UB4 in P4/mbm was studied in vdW-DF3-opt2, where its magnetization M equals 0.0 Bohr magnetons per atom.
As measured, Ba1 In2 O4 (P21/c) has a band gap of 2.8 eV (monoclinic, powder, diffuse reflectance). Ba1 In2 O4 in P21/c was studied in B3LYP, where its calculated Eg (direct) equals 2.95 eV.
In experiments on LuRh2 (Fd-3m), a = 7.412 Å (C15 Cu2Mg type). C15 LuRh2 in Fd-3m was studied in optB86b-vdW, where its lattice parameter a equals 7.411 Å.
Experiment gives Ba2TiO4 (P21/c) a formation enthalpy of -2243 kJ/mol. β-Ba2TiO4 was studied in r²SCAN+rVV10, where its formation energy equals -3.3 eV per atom.
In experiments on InVO4 (Cmcm), the bulk modulus is 69 GPa (powder, synchrotron X-ray diffraction in a diamond-anvil cell). InVO4-III was studied in BLYP, where its K0 equals 75 GPa.
As measured, FeGe2 (I4/mcm) has a = 5.909, c = 4.955 Å (CuAl2 type, neutron diffraction). CuAl2-type FeGe2 was studied in HSEsol, where its lattice parameter a equals 5.913 Å and its length of lattice vector c equals 4.895 Å.
When Cs2SO4 (Pnma) is measured, the formation enthalpy is -2.1025 eV/atom (II, 298 K). Within HSEsol, orthorhombic Cs2SO4 is found to have a formation energy of -2.0 eV per atom.
Within BEEF-vdW, 1T-NiTe2 in P-3m1 is found to have a magnetization M of 0.0 Bohr magnetons per atom.